DFT results

r²SCAN predicts that Ag3Cu in I4/mmm has a lowest optical phonon at the zone centre (negative if imaginary) of 102.3 cm⁻¹.
rVV10 gives TeICl in P1 a lowest optical phonon at the zone centre (negative if imaginary) of 24.15 cm⁻¹.
GGA-PBEsol gives Sn3Ge8Pb in P3m1 ((11-20) in-plane biaxial strain of -0.75%) a lowest optical phonon at the zone centre (negative if imaginary) of 23.42 cm⁻¹.
EAM (force field) gives TiTa4 in R-3m a lowest optical phonon at the zone centre (negative if imaginary) of 106.7 cm⁻¹.
PET-OMAD-S (machine-learned potential) predicts that HfMoSi in Fmmm has a lowest optical phonon at the zone centre (negative if imaginary) of 114.7 cm⁻¹.
r²SCAN predicts that LaScTa2O8 in C2 has a lowest optical phonon at the zone centre (negative if imaginary) of 81.94 cm⁻¹, a mean electronic relative permittivity of 4.652 and a long-wavelength refractive index (mean over directions) of 2.157.
PET-MAD-S 1.6 (machine-learned potential) gives CaMgLaAg in F-43m a lowest optical phonon at the zone centre (negative if imaginary) of 68.04 cm⁻¹.
MACE-MPA-0 (machine-learned potential) gives K2Na2PbO4 in C2/m a lowest optical phonon at the zone centre (negative if imaginary) of 91.33 cm⁻¹.
GGA-PBEsol predicts that Au5Sn in R32 (external pressure of 10 GPa) has a lowest optical phonon at the zone centre (negative if imaginary) of 50.96 cm⁻¹.
PET-OMat-S (machine-learned potential) predicts that WPt3Zn2 in P4/mmm has a lowest optical phonon at the zone centre (negative if imaginary) of 47.23 cm⁻¹.
HSE gives Ta3Mn in P4/mmm a lowest optical phonon at the zone centre (negative if imaginary) of 113.2 cm⁻¹.
r²SCAN gives cubic CeO2 (ε_[110] = +2.4%, uniaxial) a lowest optical phonon at the zone centre (negative if imaginary) of 255.5 cm⁻¹, a mean lattice thermal conductivity at 300 K of 12.57 W/(m K) and a mean lattice thermal conductivity at 300 K with a single isotope of each element of 12.58 W/(m K). In experiments on unstrained CeO2 (Fm-3m), the thermal conductivity is 14.1 W/(m K) (polycrystal, 95% dense, 295 K).
HSE predicts that β-PdCu ((111) in-plane biaxial strain of -0.5%) has a lowest optical phonon at the zone centre (negative if imaginary) of 205.7 cm⁻¹.
rVV10 gives 1T-PdSe2 a lowest optical phonon at the zone centre (negative if imaginary) of 107.5 cm⁻¹.
HSE predicts that HgPbS2 in P-4m2 (external pressure of 1.5 GPa) has a lowest optical phonon at the zone centre (negative if imaginary) of 15.96 cm⁻¹.
GGA-PBEsol predicts that In2Si2O7 in C2/m (-1.6% uniaxial strain along [010]) has a lowest optical phonon at the zone centre (negative if imaginary) of 106.7 cm⁻¹, a mean electronic relative permittivity of 3.513 and a long-wavelength refractive index (mean over directions) of 1.874.
r2SCAN+D3(BJ) predicts that Zr2SSe2Te in Cm has a lowest optical phonon at the zone centre (negative if imaginary) of 64.11 cm⁻¹.
SG4 gives InGaAs2 in Cm a lowest optical phonon at the zone centre (negative if imaginary) of 36.84 cm⁻¹.
MACE-MPA-0 (machine-learned potential) predicts that In2Ti2O7 in C2/m has a lowest optical phonon at the zone centre (negative if imaginary) of 105.3 cm⁻¹.
PET-OMat-S (machine-learned potential) predicts that kesterite Cu2ZnGeTe4 (+1% biaxial strain in (110), no Poisson relaxation) has a lowest optical phonon at the zone centre (negative if imaginary) of 53.71 cm⁻¹.
GGA-PBEsol gives Pd4Zn2CdSn in P4/mmm a lowest optical phonon at the zone centre (negative if imaginary) of 58.55 cm⁻¹.
PET-OMAD-S (machine-learned potential) predicts that TiRhPtAu in Pmmm has a lowest optical phonon at the zone centre (negative if imaginary) of 98.24 cm⁻¹.
MACE-MPA-0+D3(BJ) (machine-learned potential) predicts that HfS3 in P21/m (strained +1.8% in shear between [100] and [010]) has a lowest optical phonon at the zone centre (negative if imaginary) of 65.33 cm⁻¹.
SevenNet-l3i5 (machine-learned potential) gives K2SnTaO6 in Fm-3m a lowest optical phonon at the zone centre (negative if imaginary) of 127.2 cm⁻¹.